First-principles data

Q: What does r2SCAN give for a neutral Ga vacancy (V_Ga) (site 3 of 4) in Ga₄Al₂BP₇ in R3m (56-atom cell)?
A: The average outward displacement of the defect's nearest neighbors is -0.075 Å and the greatest distance moved by any host atom is 0.108 Å.

Task: estimate the PBEsol result for a Ga dopant on a Cu site (Ga_Cu) in AuCu₂Zn in Pmmm (1 in 16).
Answer: substitution energy E_sub -0.1 eV

Task: estimate the MACE-MPA-0 (machine-learned potential) result for TiPd₄Ni₃Ge₄ in P4̄2m.
Answer: isotropic shear modulus μ (Hill approximation) 20.00 GPa, VRH Young's modulus 57.13 GPa, elastic constant C11 186.1 GPa, elastic constant C12 88.91 GPa, elastic constant C13 111.2 GPa and elastic constant C33 215.4 GPa

Q: What does r2SCAN+SOC give for PtB in P3̄m1?
A: The mean atomic volume is 12 Å³ per atom.
When PtB (P63/mmc) is measured, the volume is 9.91 Å³/atom (diffraction).

Q: What does HSE06 give for Sn substituting for In (site 2 of 2) in Ti4AuIn3 in P4/mmm (1 in 12)?
A: The density of states N(E) averaged over approximately EF ± 0.4 eV is 0.617 states/eV per atom.

Q: What does optB86b-vdW give for VNi₂Al₃(110) surface in P4/mmm (7.8 Å film) (remark: doubtful: it includes the strain energy of another functional's geometry)?
A: The specific surface energy is 2.0 J m-2.

Task: estimate the HSE12s result for a Ta dopant on a Ti site (Ta_Ti) in delta′-Ti₂N in I4₁/amd (1 in 20).
Answer: density of states N(E) averaged over approximately EF ± 0.4 eV 0.348 states/eV per atom

Task: estimate the r2SCAN+D3(BJ)-ATM result for NbVMo₃(001) surface in Cmcm (6.6 Å film).
Answer: density of states N(E) averaged over approximately EF ± 0.2 eV 1.024 states/eV per atom

Task: estimate the rev-vdW-DF2 result for a Pt dopant on a Ta site (Pt_Ta) (site 1 of 2) in 6R-TaS₂ (1 in 8) (remark: doubtful: it includes the strain energy of another functional's geometry).
Answer: substitution energy E_sub 3.1 eV

Q: What does HSE06 give for Hg₇ZnTe₈ in Pm?
A: The calculated electronic gap between occupied and empty levels is 0.093 eV.

Q: What does r2SCAN give for a nanosheet of Pt₃S₂Se₄?
A: The valence band maximum below the vacuum level is 6.0 eV.

Q: What does HISS+SOC give for CsMo3S3 in P63/m?
A: The calculated VBM–CBM gap is 0.0 eV.

Q: What does PBEsol give for Cd₂HgSSe₂(112̄0) surface in P3m1 (4.3 Å film)?
A: The specific surface energy is 0.3 J m-2.

Q: What does r2SCAN+rVV10 give for an I dopant on a Br site (I_Br) (4-fold site) in CsLi₂Br₃ in P4̄m2 (1 in 24)?
A: The substitution energy E_sub is 0.7 eV.

Task: estimate the r2SCAN result for Ba2RhPdGa in P4/nmm (remark: doubtful).
Answer: density of states N(E) averaged over approximately EF ± 0.2 eV 0.387 states/eV per atom

Q: What does r2SCAN give for a P dopant on a Si site (P_Si) (next to 1 Al and 6 Mn) in Mn₃Al₂Si₃ in P1̄ (1 in 12) (remark: doubtful: the cells may be in different spin or electronic states, so their differences needn't come from the stated change)?
A: The density of states N(E) averaged over approximately EF ± 0.4 eV is 0.346 states/eV per atom, the spin polarisation near the Fermi level is -60.42 % and the highest spin moment of any atom is 2.323 μ_B.

Task: estimate the PBEsol result for a neutral Cd interstitial in Cd3Se2Te in I-4m2 (30-atom cell).
Answer: calculated largest spacing between adjacent energy levels near the Fermi level 0.251 eV and calculated electronic gap between occupied and empty levels 0.138 eV

Task: estimate the optPBE-vdW result for HfNi₂Si₂ in I4/mmm.
Answer: density of states N(E) averaged over approximately EF ± 0.4 eV 0.543 states/eV per atom

Q: What does r2SCAN+SOC give for a Cd dopant on a Mo site (Cd_Mo) in MoAl₅ in R3̄c (1 in 8)?
A: The density of states N(E) averaged over approximately EF ± 0.4 eV is 0.306 states/eV per atom.

Task: estimate the PBEsol result for a neutral N vacancy (V_N) (next to 3 Hf, 1 Nb and 2 Zr) in Hf₂ZrNbN₄ in I4̄m2 (32-atom cell).
Answer: density of states N(E) averaged over approximately EF ± 0.4 eV 0.370 states/eV per atom

Task: estimate the OFR2 result for Ni substituting for B in cubic BAs in F-43m (1 in 27) (remark: doubtful).
Answer: net spin magnetisation per cell 0.183 μ_B and highest spin moment of any atom 0.072 μ_B

Task: estimate the PBEsol result for the neutral Ga self-interstitial (Gaᵢ) in In₆GaN₂As₅ in R3m (42-atom cell, from the pure elements).
Answer: ΔEf -0.3 eV

Task: estimate the HISS result for Sc₂BiSbO₈(010) surface in Cmmm (6.9 Å film).
Answer: valence band maximum below the vacuum level 9.4 eV

Task: estimate the r2SCAN+rVV10 result for RuRhCoAl(112̄0) surface in P3m1 (8.2 Å film).
Answer: work function Φ 4.4 eV